C10H16O10Zn (P-1) was studied in r2SCAN+rVV10, where its theoretical band gap equals 3.35 eV.

Pd2S3 (Pmmn) was studied in HSE, where its theoretical band gap equals 1.07 eV.

Within r2SCAN+rVV10, Rb2PuSe3 (C2/m) is found to have a theoretical band gap of 0.53 eV.

Within HSE, KNbH2Cl8 (P-1) is found to have a theoretical band gap of 3.47 eV.

Within HSE, Rb6AuH3Cl2 (C2/m) is found to have a theoretical band gap of 3.52 eV.

C13H14N6O2 (P-1) was studied in HSE, where its theoretical band gap equals 3.97 eV.

Within HSE, C17H38N4O3 (P1) is found to have a theoretical band gap of 5.72 eV.

Within HSE, M-YTaO4 (C2/c) is found to have a theoretical band gap of 5.75 eV. Experimentally, it has a band gap of 5.0 eV (transmittance).

Within HSE, H2O (Cmc2_1) is found to have a theoretical band gap of 7.39 eV. In experiments on H2O (ice, P63/mmc), the optical gap is 7.4 eV (ultraviolet absorption edge).

Within r²SCAN, Ca5Au6Si4 (Cm) is found to have a theoretical band gap of 0.00 eV.

NiB2S4O16 (C2/c) was studied in HSE, where its theoretical band gap equals 5.71 eV.

Within HSE, (N2H5)(BF4) (C2/c) is found to have a theoretical band gap of 8.29 eV.